| Compound | Symmetry | System | Theory | Remark | Result | observed |
|---|---|---|---|---|---|---|
| SnSi11 | Cm | +1.5% biaxial strain in the (001) plane | GFN1-xTB (tight binding) | - | energy relative to the unstrained cell 4.039 meV/atom; mean in-plane stress, positive in tension 1.870 GPa | - |
| trigonal mercury magnesium zinc sulfide Hg2MgZnS4 | P3m1, no. 156 | P3m1 chemical order, 10% hetero-pairs | PBE+D3(BJ) | doubtful: it includes the strain energy of another functional's geometry | formation energy -0.70 eV/atom | - |
| tetragonal intermetallic Fe2Ni | I4/mmm, no. 139 | initial space group I4/mmm | DFT (PBE) | - | formation energy -0.02 eV/atom | - |
| trigonal LaLuO3 (lanthanum lutetium oxide) | P3m1, no. 156 | - | DFT-LDA | - | volume 13.9 Å³/atom | - |
| tetragonal barium calcium zirconium oxide BaCaZr2O6 | P4/mmm, no. 123 | constrained to the BaSrZr2O6 lattice | DFT (PBE) | - | mean distance to the nearest neighbour 2.261 Å; mean distance from the Ca site to its 12 nearest neighbours 2.931 Å | - |
| CuPt-ordered GaP0.5As0.5 | - | - | PBE+D4 | - | calculated band gap 0.90 eV | GaP0.5As0.5 (alloy, F-43m): band gap 2.0 eV (300 K) |
| orthorhombic intermetallic PtNi2 | Immm, no. 71 | uniaxial strain ε = -3% along [100] | DFT (PBEsol) | - | lattice constant a 2.553 Å; lattice constant b 3.621 Å; lattice constant c 7.755 Å; density 14.48 g/cm³; mean distance to the nearest neighbour 2.542 Å; shortest distance from Pt to its first shell of neighbours 2.553 Å | - |
| rhombohedral AgInTe2 (silver indium ditelluride) | R-3m, no. 166 | - | SevenNet-l3i5 (machine-learned potential) | - | volume 27.8 Å³/atom | AgInTe2 (I-42d): volume 33.02 Å³/atom (diffraction) |
| tetragonal C2MoSi | P-4m2, no. 115 | - | PET-MAD-S 1.6 (machine-learned potential) | without LO-TO splitting | highest zone-center phonon frequency 672 cm-1 | - |
| tetragonal barium ruthenium niobium oxide Ba2RuNbO6 | P4/mmm, no. 123 | +1% (001) biaxial strain | DFT (PBE) | - | lattice constant a 4.143 Å; lattice constant c 8.058 Å; density 6.779 g/cm³; mean distance to the nearest neighbour 2.184 Å; shortest distance from O to its first shell of neighbours 1.959 Å; longest distance from O to its first shell of neighbours 2.071 Å | - |
| HfTaNb2C4 | P-6m2 | -2.25% uniaxial strain along [0001] | DFT (PBE) | - | mean transverse strain 0.427 % | - |
| rock-salt calcium monoselenide | Fm-3m, no. 225 | - | DFT (PBE) | without LO-TO splitting | highest zone-center phonon frequency 169 cm-1 | highest zone-centre phonon 168 cm⁻¹ (single crystal, infrared reflection) |
| tetragonal AsBaBiNi2 | I4mm, no. 107 | - | DFT (PBEsol) | - | density 8.255 g/cm³; mean distance to the nearest neighbour 2.600 Å; lattice constant a 4.313 Å; lattice constant c 11.65 Å; mean distance from the Bi site to its 4 nearest neighbours 2.587 Å | - |
| rhombohedral cesium triiodogermanate | - | +1% (11-20) biaxial strain | MACE-MPA-0 (machine-learned potential) | - | energy relative to the unstrained cell 0.556 meV/atom; mean in-plane stress, positive in tension 0.189 GPa | - |
| trigonal ordered In0.5Ga0.5Sb | P3m1, no. 156 | - | DFT-LDA | - | formation energy -0.10 eV/atom | - |
| InTe | P-6m2 | +1.5% biaxial strain in the (0001) plane | PBE+D3(BJ) | without LO-TO splitting | highest zone-center phonon frequency 199 cm-1 | - |
| ScPb2NbO6 | Amm2 | -0.5% biaxial strain in the (001) plane | BLYP | - | hole mass (harmonic mean over directions) 0.627 m_e | - |
| PVSe2Te2 | P2/m | - | PBE+D3(BJ) | - | net magnetic moment 0.00 μB/atom | - |
| monoclinic AuO7SbV2 | C2, no. 5 | - | hybrid DFT (HSE06) | - | calculated smallest direct gap 2.892 eV | - |
| orthorhombic barium metatitanate | - | - | DFT (PBE) | - | density 5.782 g/cm³; mean distance to the nearest neighbour 2.062 Å; lattice constant a 3.971 Å; lattice constant b 5.782 Å; lattice constant c 5.833 Å; shortest distance from Ti to another atom 1.846 Å | a = 3.99, b = 5.669, c = 5.682 Å (diffraction, on the paper's own axes); BaTiO3 (P4mm): density 5.9 g/cm³ |
| cadmium lead oxide CdPb3O4 | - | two-dimensional (2D) nanosheet | DFT (PBEsol) | - | mean distance to the nearest neighbour 2.232 Å; height between the outermost atoms 2.401 Å; lattice constant a 4.294 Å; lattice constant b 7.730 Å; mean distance from the Pb site to its 4 nearest neighbours 2.334 Å | - |
| SSe5W3 | - | two-dimensional (2D) nanosheet, isotropic in-plane strain of +2% | WC | - | calculated smallest direct gap 1.490 eV | - |
| trigonal magnesium cadmium zinc oxide MgCdZn8O10 | P3m1, no. 156 | uniaxial strain ε = +2% along [1-100] | MACE-MPA-0 (machine-learned potential) | - | volume 12.9 Å³/atom | - |
| tetragonal potassium strontium arsenide K5Sr2As3 | I4/mmm, no. 139 | - | DFT (PBE) | - | formation energy -0.58 eV/atom | - |
| rhombohedral intermetallic Ag4SnIn | R3, no. 146 | at p = 8 GPa | BLYP | - | volume 19.7 Å³/atom | - |
| PbCdSSe | R3m | - | DFT (PBEsol) | - | lattice constant a 4.073 Å; lattice constant c 19.93 Å; density 7.495 g/cm³; mean distance to the nearest neighbour 2.813 Å; shortest distance from Se to its first shell of neighbours 2.835 Å; longest distance from Se to its first shell of neighbours 3.007 Å | - |
| D019 Ti3Ga | P63/mmc | - | rev-vdW-DF2 | doubtful: it includes the strain energy of another functional's geometry | formation energy -0.34 eV/atom | - |
| trigonal CNNbV | P3m1, no. 156 | - | PET-OMat-S (machine-learned potential) | - | bulk modulus 291 GPa | - |
| trigonal Se4Ta3Te4W | P3m1, no. 156 | - | DFT (r2SCAN) | doubtful | density of states within about 0.4 eV of the Fermi level 0.545 states/eV per atom | - |
| tetragonal Ge3PtSe3Te | P4/mmm, no. 123 | - | DFT (PBEsol) | - | volume 20.9 Å³/atom | - |
| orthorhombic lithium cobalt chloride Li2CoCl4 | Cmmm, no. 65 | uniaxial strain ε = +1.6% along [100] | PBE0 | - | calculated band gap 4.12 eV | - |
| CoFe | Cmmm | +1.5% uniaxial strain along [100] | MEAM (force field) | - | energy relative to the unstrained cell 0.761 meV/atom; uniaxial stress, positive in tension 1.405 GPa | - |